We ran r²SCAN on La2VNiO6 [R-3] (+1% biaxial strain in the (0001) plane, other dimensions held) (remark: not the ground state) and found that its magnetic moment is 0.30 μ_B/atom.

We ran HSE on FeRe3 [P6_3/mmc] (remark: doubtful) and found that its magnetic moment is 0.52 μ_B/atom.

When Au2Cr [I4/mmm] is calculated with r²SCAN+rVV10, the magnetic moment is 0.00 μ_B/atom.

We ran AM05 on Au2Ti [I4/mmm] (remark: doubtful: the smearing may have much effect on the result) and found that its magnetic moment is 0.07 μ_B/atom.

We ran GGA-PBEsol on MnRuGe [P63/mmc] and found that its magnetic moment is 0.87 μ_B/atom.

We ran r²SCAN on Al2O9TiY3 [P-3m1] and found that its magnetic moment is 0.05 μ_B/atom.

We ran r²SCAN on Co2Pt5Zr [I4/mmm] (spins alternating (110) planes) and found that its magnetic moment is 0.00 μ_B/atom.

We ran HSE on GaIr4Mn3 [Pmmm] (-1.6% biaxial strain in the (001) plane) and found that its magnetic moment is 1.42 μ_B/atom.

We ran GGA-PBEsol on Al6Eu2Ge6Y [P-31m] and found that its magnetic moment is 0.93 μ_B/atom.

When MoPt2Te8V [P2] is calculated with HSE (remark: doubtful), the magnetic moment is 0.02 μ_B/atom.

We ran vdW-DF-cx on Co2F6Mg [P-31m] and found that its magnetic moment is 0.67 μ_B/atom.

When AsPuTe [P4/nmm] is calculated with WC, the magnetic moment is 1.58 μ_B/atom.

We ran r²SCAN on O2SeTm2 [P-3m1] and found that its magnetic moment is 0.79 μ_B/atom.

Measurements on unstrained Al2Ho (Fd-3m) find a saturation moment per atom of 3.05 μB (single crystal, 2 K, magnetization). We ran SCAN+rVV10 on MgCu2-type Al2Ho (+3.6% uniaxial strain along [001]) (remark: not the ground state; doubtful: the cells may differ in a second way, such as a distortion that only some of them made, so their differences needn't come from the stated change) and found that its magnetic moment is 1.38 μ_B/atom.

We ran GGA-PBEsol on BaIrSiO6 [P312] and found that its magnetic moment is 0.14 μ_B/atom.

We ran PBEsol+SOC on C2MnSc [P4/nmm] and found that its magnetic moment is 0.26 μ_B/atom.

When Rh2Si2U [Fmmm] (+2.25% biaxial strain in the (110) plane, other dimensions held) is calculated with HSE, the magnetic moment is 0.00 μ_B/atom.

When GdNiO2 [P4/mmm] (at 8 GPa) is calculated with PBEsol+U, the magnetic moment is 1.72 μ_B/atom.

We ran r²SCAN on HgMnSSe [Cm] (on the lattice of HgZnSSe) and found that its magnetic moment is 1.25 μ_B/atom.

We ran optPBE-vdW on CoPt2 [I4_1/amd] (spins alternating (110) planes) and found that its magnetic moment is 0.00 μ_B/atom.

We ran v2-sregTM on Co4Fe4NiPt [Amm2] (at 10 GPa) and found that its magnetic moment is 1.77 μ_B/atom.

When KS2Sm [R-3m] is calculated with SCAN+rVV10, the magnetic moment is 1.25 μ_B/atom.

We ran r²SCAN+SOC on Cr3Ge [Fm-3m] (-1% biaxial strain in the (111) plane) and found that its magnetic moment is 0.50 μ_B/atom.

When Co4Pt3Ti [I4/mmm] (at 9 GPa) is calculated with GGA-PBEsol, the magnetic moment is 0.61 μ_B/atom.

We ran PBEsol+SOC on RuFeIr4 [Pmmm] and found that its magnetic moment is 0.32 μ_B/atom.

We ran r²SCAN on UNiP2 [P4/nmm] (+1.5% biaxial strain in the (001) plane, other dimensions held) and found that its magnetic moment is 0.36 μ_B/atom.

When Mn7Ni [Im-3m] is calculated with GGA-PBEsol, the magnetic moment is 0.39 μ_B/atom.

We ran HSE on Hf2O8TiV [Imm2] and found that its magnetic moment is 0.08 μ_B/atom.

We ran SOGGA on CoTa [Pm-3m] (-3% biaxial strain in the (001) plane) (remark: not the ground state) and found that its magnetic moment is 0.46 μ_B/atom.

When alpha-O4Sr2V is calculated with mBEEF, the magnetic moment is 0.14 μ_B/atom.

We ran r²SCAN on AuCoCuNi2 [P4mm] (+0.8% biaxial strain in the (001) plane) and found that its magnetic moment is 0.58 μ_B/atom.

When O7Ru2Y2 pyrochlore is calculated with mTASK, the magnetic moment is 0.36 μ_B/atom.